First-principles data

Calculations on C6H6N4O2 (P-1) (at 4 GPa) with LDA yield an electron effective mass of 2.26 electron masses.
With optPBE-vdW, we obtain for rhombohedral FeHf2Ti3 (#166) a density of states within about 0.2 eV of the Fermi level of 1.063 states/eV per atom.
With LDA, we obtain for trigonal C3Ge2S3SiZn3 (#159) (remark: doubtful: it includes the strain energy of another functional's geometry) a formation energy of -0.09 eV per atom.
With r²SCAN, we obtain for GeO2 (C2/m) (+0.5% uniaxial strain along [001]) a volume of 21.5 Å³ per atom. In the lab, unstrained GeO2 (P42/mnm) shows a volume of 9.20 Å³/atom (diffraction).
With GLLB-SC, we obtain for trigonal Br6CdPb2 (#162) a calculated band gap of 4.64 eV.
Calculations on orthorhombic Ga3In2P5 (#44) (+0.8% isotropic strain within the (100) plane) with r²SCAN yield a hole mass (harmonic mean over directions) of 0.236 m_e, an energy relative to the unstrained cell of 1.513 meV/atom and a mean in-plane stress, positive in tension of 1.344 GPa.
With GGA-PBEsol, we obtain for hexagonal AgCuSe (#194) a lowest optical phonon at the zone centre (negative if imaginary) of -62.91 cm⁻¹, a reflectance at 589 nm of 48.74 %, a refractive index at 589 nm of 4.215, an extinction coefficient at 589 nm of 2.386, a refractive index at 193 nm of 1.685 and an extinction coefficient at 193 nm of 2.264.
Calculations on tetragonal CuN2P (#122) (+1.6% isotropic strain within the (100) plane) with HSE yield a calculated smallest direct gap of 3.748 eV, an energy relative to the unstrained cell of 5.213 meV/atom and a mean in-plane stress, positive in tension of 5.617 GPa.